DFT results

| formula | space group | method | remark | calculated band gap [eV] | experiment |
|---|---|---|---|---|---|
| In7SbAs8S32 | I-4 | DD-RSH-CAM with spin-orbit coupling | - | 2.2 | - |
| Tm5MgIn3 | P63/mcm | r²SCAN | 4f levels left out | 0.0 | - |
| MgRuGa₂ | Cmcm, No. 63 | r²SCAN | - | 0.0 | - |
| Zn₁₁SnMo₁₂O₄₈ | C2, No. 5 | r2SCANh | - | 1.0 | - |
| rosiaite-type calcium metaantimonate | - | HSE | - | 4.8 | band gap 5.0 eV (powder, optical) |
| GaAlTe₂ | P6̄m2, No. 187 | HSE | - | 1.7 | - |
| HP-bismuth oxide | P31c, No. 159 | HSE | - | 2.6 | Bi2O3 (cubic): band gap 2.9 eV (300 K, approximate) |
| Ga₂SnTe | I4̄2d, No. 122 | HSE | - | 0.7 | - |